First-principles data

Within hybrid DFT (HSE06), dicobalt silicide (Fm-3m) (in the unit cell of Ir2Si) is found to have an electronic density of states near the Fermi level (within about 0.2 eV) of 0.500 states/eV per atom, a spin polarization around the Fermi energy of -33.17 % and a largest local magnetic moment (spin contribution) of 1.798 μB.
Measurements on unstrained Au (fcc, Fm-3m) find a density of 19.32 g/cm³ (273 K). Au (Fm-3m) (+3% uniaxial strain along [110]) was studied in DFT (r2SCAN), where its volumetric mass density equals 18.56 g/cm3, its ⟨d_NN⟩ equals 2.905 Å, its minimum first-shell coordination distance d_min of Au equals 2.905 Å, its distance from gold to the furthest atom in its first coordination sphere equals 3.004 Å and its average transverse strain equals -1.214 %.
Within r2SCAN+D3(BJ), RbScTe2 (P63/mmc) is found to have a min. optical phonon freq. at Γ (imag. as negative) of 33.71 cm-1, a mean clamped-ion dielectric constant of 6.997 and a polarization-averaged long-wavelength refractive index of 2.645.
Within DFT (r2SCAN), KSr2O6I (R-3) (+1.5% biaxial strain in the (11-20) plane) (remark: doubtful: the cells may differ in a second way, such as a distortion that only some of them made, so their differences needn't come from the stated change) is found to have a static dielectric constant ε_0 of 10.1.
Within DFT (LDA), SrGa2SiN4 (I-42m) (remark: doubtful: it includes the strain energy of another functional's geometry) is found to have a heat of formation of -0.93 eV/atom.
Ba2SrInO (P4/mmm) was studied in hybrid DFT (HSE06) (remark: doubtful: it includes the strain energy of another functional's geometry), where its heat of formation equals -1.28 eV/atom.
Within r2SCAN+D4, Be2CuInS4 (I-42m) is found to have a m_e* of 0.30 m_0.
K3Ag3P2 (R-3m) was studied in DFT (r2SCAN), where its volumetric mass density equals 3.954 g/cm3, its ⟨d_NN⟩ equals 2.811 Å, its cell length a equals 5.930 Å, its unit cell dimension c equals 20.80 Å and its average nearest-neighbor distance at the 3-coordinate P site equals 2.456 Å.
In experiments on ZnCN2 (I-42d), the volume is 13.16 Å³/atom (293 K, diffraction). Within PET-MAD-S 1.6 (machine-learned potential), ZnCN2 (R-3m) is found to have a volume of 10.6 Å³ per atom.
Within DFT (r2SCAN), In2SnBi2 (C2/m) (+0.5% equibiaxial strain in (100)) is found to have a cell length a of 9.109 Å, a lattice constant b of 5.966 Å, a unit cell dimension c of 11.61 Å, a volumetric mass density of 8.533 g/cm3, a ⟨d_NN⟩ of 3.182 Å and a minimum first-shell coordination distance d_min of Sn of 3.105 Å.
Be3Mg2CdSe6 (C2) was studied in DFT (LDA), where its volume equals 20.8 Å³ per atom.
As measured, Sr3SnO (Pm-3m) has a = 5.139 Å (cubic antiperovskite, single crystal, literature diffraction value) and a density of 4.78 g/cm³ (perovskite type). antiperovskite Sr3SnO (Pm-3m) was studied in DFT (r2SCAN), where its cell length a equals 5.153 Å, its volumetric mass density equals 4.826 g/cm3, its ⟨d_NN⟩ equals 2.790 Å and its average bond length from Sn to its 12 closest atoms equals 3.643 Å.
Ba2CoZnN (P4/mmm) was studied in HISS+SOC, where its min. optical phonon freq. at Γ (imag. as negative) equals 41.54 cm-1.
Within DFT (r2SCAN), Hf4Nb4MgIn (Cmmm) (remark: without LO-TO splitting) is found to have a highest Γ-point phonon frequency of 257 cm-1.
Within DFT (r2SCAN), Ca2TiO4 (Pbam) is found to have a volume of 12.1 Å³ per atom.
Within TASK, TaWS2Se2 (P3m1) is found to have a calculated VBM–CBM gap of 0.00 eV.